At the PBE0 level, titanium platinum silicide (TiPtSi) [F4̄3m] shows a calculated smallest direct gap of 3.403 eV.
At the HSE06@PBE level, MgHgSeTe [R3m] shows a calculated smallest direct gap of 1.017 eV.
At the DFT-PBE level, titanium cobalt gold phosphide (Ti₂CoAuP₂) [Pmn2₁] shows a volume of 14 Å³ per atom.
At the DFT-HSE06 level, CaC2-type BaO₂ shows a calculated band gap of 3.8 eV.
According to PET-OMat-S (machine-learned potential), Hf2Zr2NbN5 [I4/mmm] has a volume of 12 Å³ per atom.
According to DFT-PBEsol, 4H-CdI2 [P63mc] (remark: doubtful: it includes the strain energy of another functional's geometry) has an energy relative to the R-3m structure of -0.01 meV/atom.
At the rigid-ion Morse (force field) level, ZnSnO3 [C2/m] (-1% uniaxial strain along [010]) shows a volume of 12 Å³ per atom.
At the HSE06@PBE level, gallium aluminum arsenide (GaAl₂As₃) [P3m1] shows a calculated band gap of 1.9 eV.
As measured, Ir (Fm-3m) has a volume of 14.15 Å³/atom (diffraction). According to GFN1-xTB (tight binding), hcp Ir [P6₃/mmc] has a volume of 15 Å³ per atom.
According to DFT-PBE, Bi₂O₂S [I4/mmm] has a volume of 19 Å³ per atom.
According to DFT-PBE, ordered Hf₀.₅Ti₀.₅SiO₄ [Pm] (-2% biaxial strain parallel to (001)) has a calculated band gap of 1.8 eV.
According to PBE+D3(BJ), WSeTe [P6₃mc] (-2.25% biaxial strain parallel to (0001)) has a lattice constant a of 3.311 Å, a lattice constant c of 13.36 Å, a density of 10.22 g/cm³, a mean distance to the nearest neighbour of 2.590 Å, a shortest distance from Te to its first shell of neighbours of 2.709 Å and a longest distance from Te to its first shell of neighbours of 2.709 Å.
At the DFT-PBE level, gallium aluminum phosphide (Ga₂AlP₃) [I4̄m2] (remark: doubtful) shows a mean electron mass of 0.39 electron masses.
At the PBE+U level, rubidium potassium manganese oxide (RbKMnO₂) [C2/c] shows an energy of formation of -1.6 eV per atom.
At the DFT-r2SCAN level, ordered Cd₀.₅Zn₀.₅O [R3̄m] shows a shear modulus (Hill average) of 54.24 GPa, a Young's modulus (Hill average) of 146.9 GPa, an energy relative to the R3m structure of -8.36 meV/atom, a Poisson's ratio (Hill average) of 0.354 and a longitudinal speed of sound in a polycrystal of 5.588 km/s.
At the PW91 level, ordered Ga₀.₃₇₅Al₀.₆₂₅As [P3m1] (ordering with P3m1 symmetry, 12% of pairs unlike) (remark: doubtful: it includes the strain energy of another functional's geometry) shows an energy of formation of -0.5 eV per atom.
According to PBE+D3(BJ), MoReS₃Se [P3m1] (+1.5% biaxial strain parallel to (0001), zero out-of-plane strain) has a mean distance to the nearest neighbour of 2.423 Å, a shortest distance from Mo to its first shell of neighbours of 2.409 Å and a longest distance from Mo to its first shell of neighbours of 2.411 Å.
At the WC level, tantalum niobium nitride (TaNb₂N₃) [Immm] shows a density of states within about 0.2 eV of the Fermi level of 0.458 states/eV per atom.
At the SevenNet-0 (machine-learned potential) level, BaSrZr2O6 [Fm-3m] shows a volume of 15 Å³ per atom.
According to PBE+D3(BJ), ordered InTe₀.₂₅Se₀.₂₅S₀.₅ [P3m1] has an energy of formation of -0.5 eV per atom.
At the PET-MAD-S 1.6 (machine-learned potential) level, magnesium indium silicide (Mg₃In₃Si₂) [Pm] (-3.6% biaxial strain parallel to (001)) shows an energy relative to the unstrained cell of 17.24 meV/atom and a mean in-plane stress, positive in tension of -3.656 GPa.
At the DFT-PBE level, RbO3 [I4/mcm] (on the lattice of KO3) shows a calculated band gap of 0.0 eV.
According to GFN1-xTB (tight binding), ordered Sn₀.₁₈₇₅Si₀.₃₁₂₅Ge₀.₅ [Cm] (ordering with Cm symmetry, 50% of pairs unlike) has a bulk modulus of 73 GPa.
At the DFT-PBE level, a sheet of Sn2GeSe6 (+6% biaxial strain in its plane) shows a lowest optical phonon at the zone centre (negative if imaginary) of 58.58 cm⁻¹.